DFT results

| Compound | Space group | System | Functional | Result | observed |
|---|---|---|---|---|---|
| cubic SnTe | - | - | HSE06 | theoretical minimum vertical gap between the valence and conduction bands 0.17 eV; theoretical band gap with SOC 0.07 eV | band gap 0.3 eV (NaCl type), band gap 0.18 eV (rock salt) |
| AgCu4ZnO8 | C2/m | (100) surface, slab: large | r²SCAN | energy of fluorine adsorption with the regularized-restored SCAN (r²SCAN) functional 2.62 eV | - |
| MoGaGe | P6$_{1}$22 | - | r²SCAN | shear modulus 118 GPa; Young's modulus (Y) 289 GPa | - |
| ordered BeSe$_{0.75}$S$_{0.25}$(110) surface | P$\bar{4}$3m | - | r²SCAN | surface energy per unit area 0.58 J/m² | - |